DFT results

PET-OMAD-S (machine-learned potential) predicts that C1 Ru2 Te1 in Pmn2<sub>1</sub> (+0.8% biaxial strain in the (001) plane) has an elastic strain energy of 1.255 meV per atom and a mean biaxial stress (tension positive) of 1.746 GPa.

SevenNet-l3i5 (machine-learned potential) predicts that Ge1 Pd1 Ru3 Si3 in Pm has an E<sub>form</sub> of -0.52 eV atom⁻¹.

rVV10 gives GeBiIn3Te7 in P3m1 an electronic density of states near the Fermi level (within about 0.4 eV) of 0.324 states/eV per atom.

DFT (PBEsol) predicts that Ga1 Li1 O4 Si1 in C2/m (at 4 GPa) has an ε<sub>s</sub> of 10.3.

DFT (PBEsol) gives Ga3PAs2 in Pmn21 a lattice constant a of 3.952 Å, a lattice parameter b of 11.87 Å, a lattice constant c of 5.570 Å, a density of 4.959 g/cm3 and a ⟨d<sub>NN</sub>⟩ of 2.398 Å.

GFN1-xTB (tight binding) gives C3 Ge2 Si5 in Cm (remark: doubtful: this method may have relaxed the cell to another structure than the given one) an average volume per atom of 15.3 Å³/atom.

PET-OMAD-S (machine-learned potential) predicts that C1 N1 Nb1 V1 in R3m has an average volume per atom of 9.8 Å³/atom.

rev-vdW-DF2 gives WSTe in Pm (-1% biaxial strain in the (001) plane) a theoretical bandgap of 0.64 eV.

DFT (PBE) gives Hf1 O8 Si2 Sr2 in P4bm (remark: doubtful) an orientationally averaged effective hole mass (harmonic average) of 7.509 m_e.

DFT (PBEsol) predicts that a sheet of WSSe has a theoretical bandgap of 1.69 eV.

PBE+D3(BJ) gives Ag1 Br4 Sb1 in R-3m an E<sub>form</sub> of -0.46 eV atom⁻¹.

DFT (PBEsol) gives ordered Si<sub>0.25</sub>Ge<sub>0.75</sub>C in P-43m (+1.5% biaxial strain in the (111) plane) a lattice constant a of 4.551 Å, a density of 5.179 g/cm3, a ⟨d<sub>NN</sub>⟩ of 1.937 Å, a min. C–1NN distance of 1.903 Å, a longest C–neighbour distance in the first coordination sphere of 1.995 Å and an out-of-plane strain normal to (111) of -0.368 %.

PET-OMat-S (machine-learned potential) gives C1 Si7 in Amm2 (-1.2% biaxial strain in the (001) plane) an elastic strain energy of 2.735 meV per atom and a mean biaxial stress (tension positive) of -1.995 GPa.

PBE+U predicts that Gd4FeGa6Ge6 in Im-3m has a lattice constant a of 8.669 Å.

DFT (PBEsol) gives ordered Al<sub>0.75</sub>Ga<sub>0.25</sub>N in Pm-3m (at 6 GPa) a lattice constant a of 4.065 Å, a density of 5.112 g/cm3, a ⟨d<sub>NN</sub>⟩ of 2.032 Å, a min. N–1NN distance of 2.032 Å, a longest N–neighbour distance in the first coordination sphere of 2.032 Å and a volume change of -2.207 %.

DFT (PBE) predicts that Hf2 Mo1 O8 V1 in Cmm2 has a magnetization M of 0.25 μ_B/atom.

SevenNet-0 (machine-learned potential) predicts that Mg1 Pb1 in P4/mmm (+2.4% biaxial strain in the (001) plane) (remark: doubtful: it relaxed to a cell whose proportions differ from the given one's by over 8%) has an elastic strain energy of 1.488 meV per atom and a mean biaxial stress (tension positive) of 0.296 GPa.

SevenNet-0 (machine-learned potential) gives Al1 La2 O6 Sc1 in P-6m2 (remark: without LO-TO splitting) a highest-frequency Γ mode without LO–TO splitting of 845 cm-1.

RPBE predicts that Rb2IBr in P4/mmm (on the lattice of Cs2IBr) has a theoretical bandgap of 3.31 eV.

DFT (PBEsol) gives Mn1 Pd1 Te2 in P-3m1 (-1.5% uniaxial strain along [0001]) an average transverse strain of 0.620 %.

DFT (PBE) gives Mn3ZnSSe3 in Pm an E<sub>form</sub> of -0.45 eV atom⁻¹.

Experimentally, BaF2 (Fm-3m) has a smallest direct gap of 11.0 eV (far-UV reflectance). DFT (PBE) gives orthorhombic BaF2 in Pnma a theoretical E<sub>g</sub> (direct) of 6.692 eV.

PBE+U gives Hf1 O4 W1 in Pmn2<sub>1</sub> (remark: doubtful: the average over energy may be far from the value at the Fermi level itself, and can even change the other way) an electronic density of states near the Fermi level (within about 0.4 eV) of 0.355 states/eV per atom.

DFT (PBE) gives YNbO4 in P21/c (+2.4% uniaxial strain along [001], other dimensions held) a ⟨d<sub>NN</sub>⟩ of 2.030 Å, a min. Nb–1NN distance of 1.951 Å and a longest Nb–neighbour distance in the first coordination sphere of 2.091 Å.

BLYP gives Co3 Cu3 Mn1 Nb1 in P-4m2 (remark: doubtful) an electronic density of states near the Fermi level (within about 0.2 eV) of 0.465 states/eV per atom and a spin polarization near E<sub>F</sub> of -33.36 %.

r2SCAN meta-GGA predicts that Au2In6Sn in P-3m1 (P-3m1 order with 17% unlike pairs) has a density of 8.577 g/cm3, a ⟨d<sub>NN</sub>⟩ of 2.884 Å, a lattice constant a of 4.700 Å and a lattice constant c of 24.32 Å.

LAK predicts that Hf1 N3 Ti1 V1 in C2/m (remark: doubtful: it includes the strain energy of another functional's geometry) has an E<sub>form</sub> of -1.63 eV atom⁻¹.

PBEsol+U predicts that brannerite-type MnV2O6 in C2/m has a largest local magnetic moment (spin contribution) of 4.404 Bohr magnetons.

DFT-LDA gives Ge2 Mg1 O5 Pb1 in P3m1 (at 1 GPa) (remark: doubtful: the gap is so narrow that the bands may be crossed or inverted) a theoretical E<sub>g</sub> (direct) of 0.145 eV.

r2SCAN meta-GGA predicts that O8 Si3 Zr1 in P3 (at 1.5 GPa) (remark: doubtful) has an orientationally averaged effective hole mass (harmonic average) of 2.467 m_e.

DFT (PBEsol) gives Ru2 Th1 in Fd-3m (+1% biaxial strain in the (001) plane) (remark: without LO-TO splitting) a highest-frequency Γ mode without LO–TO splitting of 252 cm-1.

SevenNet-l3i5 (machine-learned potential) gives spinel CuV<sub>2</sub>S<sub>4</sub> (at 1.5 GPa) an average volume per atom of 16.9 Å³/atom.